We ran PET-OMAD-S (machine-learned potential) on Y$_{Hf}$ in Co$_{2}$HfSi$_{2}$ in I4/mmm, #139 (1 out of 5) and found that its substitution energy is -0.26 eV.

When a (10-10) film of Mg$_{2}$Eu (approximately 11 Å thick, with Y on the outermost Eu sites) is calculated with DFT (PBEsol) (remark: doubtful), the density of states within about 0.2 eV of the Fermi level is 1.201 states/eV per atom.

When Sr$_{2}$AgGa in P2$_{1}$/m, #11 is calculated with DFT (PBEsol), the density of states within about 0.4 eV of the Fermi level is 0.747 states/eV per atom.

We ran r2SCAN meta-GGA on Ba$_{3}$Sr$_{2}$Ca in Cmmm, #65 and found that its lattice constant a is 6.824 Å, its lattice constant b is 20.34 Å, its lattice constant c is 4.978 Å, its density is 3.015 g/cm³, its mean distance to the nearest neighbour is 4.165 Å and its shortest distance between two atoms is 4.141 Å.

When a sheet of AsSBr in P21/m (1 layer) is calculated with HSE06+D3, the cleavage energy is 0.17 J/m2.

We ran r2SCAN meta-GGA on BaCuBi in P-6m2, #187 and found that its formation energy is -0.66 eV/atom.

When a sheet of Li$_{2}$HfCl$_{6}$ in R-3, #148 (3 monolayers) is calculated with r2SCAN+D3(BJ)-ATM, the electron affinity is 3.78 eV.

We ran DFT (PBEsol) on the (11-20) surface of B4P3As in P3m1 (8.1 Å film) and found that its theoretical band gap is 0.94 eV.

We ran r2SCAN+D4 on Vac$_{Ga}^{×}$ (site 2 of 4) in In$_{3}$Ga$_{4}$AlN$_{8}$ in R3m, #160 (48-atom simulation cell, with respect to the elemental phases) (remark: doubtful: it includes the strain energy of another functional's geometry) and found that its formation energy is 7.18 eV.

We ran HSE06 hybrid DFT on Ba4ZnHgO6 in Cc and found that its volume is 18.5 Å³/atom.

We ran DFT (PBEsol) on Ra$_{2}$MgF$_{6}$ in I4/mmm, #139 (remark: doubtful) and found that its hole mass (harmonic mean over directions) is 2.999 m_e.

When CrIr$_{3}$ in Pm-3m, #221 is calculated with DFT-LDA (remark: doubtful: the average over energy may be far from the value at the Fermi level itself, and can even change the other way), the density of states within about 0.4 eV of the Fermi level is 0.798 states/eV per atom and the spin polarisation near the Fermi level is 32.01 %.

We ran r2SCAN meta-GGA on Cs$_{3}$Ag$_{3}$P$_{2}$ in R-3m, #166 and found that its formation energy is -0.41 eV/atom.

We ran r2SCAN meta-GGA on LaYAu$_{4}$ in P4/mmm, #123 and found that its lattice constant a is 3.807 Å, its lattice constant c is 9.262 Å, its density is 12.56 g/cm³, its mean distance to the nearest neighbour is 2.995 Å and its shortest distance between two atoms is 2.930 Å.

We ran HSE06 hybrid DFT on the VIr$_{8}$(100) surface in I4/mmm, #139 (t$_{film}$ = 8.1 Å) (remark: doubtful: it includes the strain energy of another functional's geometry) and found that its surface energy is 3.34 J/m2.

When the Ca$_{2}$Zn$_{2}$SiGe(11-20) surface in P-6m2, #187 (t$_{film}$ = 4.2 Å) is calculated with MGGAC, the electron affinity is 2.97 eV.

We ran HSE06 hybrid DFT on Ir$_{Ti}$ in BaTiO$_{3}$ in Amm2, #38 (1 out of 6) (remark: doubtful) and found that its theoretical widest gap near the Fermi level is 1.492 eV. As measured, undoped BaTiO3 (tetragonal, P4mm) has a band gap of 3.2 eV (approximate).

When the IrRh$_{3}$(100) surface in I4/mmm, #139 (t$_{film}$ = 7.6 Å) is calculated with DFT-LDA, the work function is 5.60 eV.

When the HfCu$_{4}$Zn$_{4}$(100) surface in I4/mmm, #139 (t$_{film}$ = 8.4 Å) is calculated with N12 (remark: doubtful), the density of states within about 0.2 eV of the Fermi level is 0.340 states/eV per atom.

When Ge$_{Fe}$ (next to 8 Fe) in Fe$_{11}$Si$_{5}$ in Pm-3m, #221 (1 out of 22) is calculated with DFT (PBEsol), the lattice constant a is 5.510 Å, the mean distance from the doped site to its 8 nearest neighbours is 2.384 Å and the change in volume per atom is 0.433 %.

When Vac$_{Pd}^{×}$ (10-fold site) in Pd$_{7}$InBi$_{2}$Te$_{2}$ in I4/mmm, #139 (24-atom simulation cell, with respect to the elemental phases) is calculated with PET-OMAD-S (machine-learned potential), the formation energy is 1.20 eV.

When chalcopyrite MgSiAs2 in I-42d is calculated with evGW0@r2SCAN, the theoretical widest gap near the Fermi level is 1.487 eV and the theoretical gap between filled and empty levels is 1.487 eV. Experimentally, it has an optical gap of 1.83 eV (at an unstated temperature).

We ran r2SCAN meta-GGA on famatinite-type In$_{0.25}$Ga$_{0.75}$N and found that its lattice constant a is 4.629 Å and its lattice constant c is 9.201 Å.

When Cu$_{Pd}$ (site 2 of 3) in Ba$_{2}$Pd$_{4}$ZnAs$_{3}$ in P-4m2, #115 (1 out of 16) is calculated with HSE06 hybrid DFT, the density of states within about 0.4 eV of the Fermi level is 0.357 states/eV per atom.

When FeAlGe in P4$_{2}$/mmc, #131 is calculated with DFT (PBEsol), the density of states within about 0.4 eV of the Fermi level is 0.681 states/eV per atom.

We ran DFT-LDA on the InAl$_{2}$NAs$_{2}$(11-20) surface in P3m1, #156 (t$_{film}$ = 3.9 Å) and found that its theoretical band gap is 1.57 eV.

When Al$_{Hg}$ in Rb$_{6}$HgS$_{4}$ in P6$_{3}$mc, #186 (1 out of 4) is calculated with vdW-DF-C09 (remark: doubtful: the moment doesn't fit the electron count, so bands are partly filled on this k-mesh), the net spin moment of the cell is 0.556 μB and the largest spin moment on one atom is 0.072 μB.

When Fe$_{Co}$ in Mn$_{3}$CoSi$_{4}$ in R3, #146 (1 out of 4) is calculated with r2SCAN meta-GGA, the density of states within about 0.4 eV of the Fermi level is 0.460 states/eV per atom, the spin polarisation near the Fermi level is -47.01 %, the net spin moment of the cell is 26.03 μB and the largest spin moment on one atom is 2.205 μB.

When Br$_{B}$ in hexagonal VB$_{2}$ (1 out of 16) is calculated with DFT (PBEsol) (remark: doubtful: the cell isn't fully relaxed), the density of states within about 0.4 eV of the Fermi level is 0.490 states/eV per atom.

We ran r2SCAN meta-GGA on the AgCu$_{2}$Sn$_{4}$(10-11) surface in R-3m, #166 (t$_{film}$ = 7.4 Å) and found that its surface energy is 0.58 J/m2.

When the ordered GeSe$_{0.5}$Te$_{0.5}$(11-20) surface in R3m, #160 (t$_{film}$ = 8.2 Å) is calculated with MACE-MPA-0 (machine-learned potential), the surface energy is 0.18 J/m2.

We ran HSEsol on Nb$_{2}$WMo$_{2}$S$_{10}$ in Cm, #8 and found that its density of states within about 0.4 eV of the Fermi level is 0.245 states/eV per atom.